{"formula": "rhombohedral ZnHg4SeTe4", "sg": "R3m", "xc": "Stillinger-Weber (force field)", "cell volume per atom [Å3/atom]": 31.4}
{"formula": "trigonal Ge3Si", "sg": "P3m1", "case": "(0001)-plane biaxial strain: -1.5%", "xc": "Tersoff (force field)", "strain energy [meV/atom]": 6.099, "mean in-plane normal stress in the tension-positive convention [GPa]": -3.036}
{"formula": "tetragonal NbYO4", "sg": "P-4m2", "case": "under an applied pressure of 10 GPa", "xc": "PBEsol", "remark": "doubtful", "m_e* [m₀]": 0.57}
{"formula": "InSb", "xc": "SCAN", "remark": "without LO-TO splitting", "ω_max(Γ) [1/cm]": 174, "lab value": "highest zone-centre phonon 184.8 cm⁻¹"}
{"formula": "hexagonal CaSeO4", "sg": "P6222", "xc": "HSE06@PBE", "theoretical lowest direct bandgap [eV]": 5.917}
{"formula": "orthorhombic NiPtFeMn", "sg": "Pmmm", "xc": "PBE", "cell volume per atom [Å3/atom]": 13.1}
{"formula": "Sn3Si5", "sg": "Cmm2", "case": "+2% uniaxial strain along [100]", "xc": "PBEsol", "longest Si–X distance (X = first-shell neighbor) [Å]": 2.598, "avg. transverse strain ε_T [%]": -0.466}
{"formula": "monoclinic AlSc2N3", "sg": "C2/m", "xc": "PBE", "heat of formation [eV per atom]": -1.60}